DFT results

1. TaSnPtS6 (P3m1): rev-vdW-DF2 frequency of the lowest Γ-point optical mode (negative values denote imaginary frequencies) 23.08 cm⁻¹
2. B1 LaP, +2.4% equibiaxial strain in (001): RPBE cell volume per atom 29.6 Å³ per atom; vs measured: unstrained LaP (Fm-3m): volume 27.34 Å³/atom (diffraction)
3. Ga<sub>3</sub>P<sub>2</sub>Sb (P3m1, #156), -2% equibiaxial strain in (0001): r2SCAN cell volume per atom 22.2 Å³ per atom
4. Sc3GaH12 (R-3m): SevenNet-0 (machine-learned potential) elastic stiffness constant C<sub>44</sub> 2.27 GPa, Hill-averaged Poisson ratio 0.308, longitudinal wave speed c<sub>L</sub> in a polycrystal 4.542 km/s, aggregate shear-wave velocity V<sub>S</sub> 2.393 km/s, elastic Debye temperature θ<sub>D</sub> 322.1 K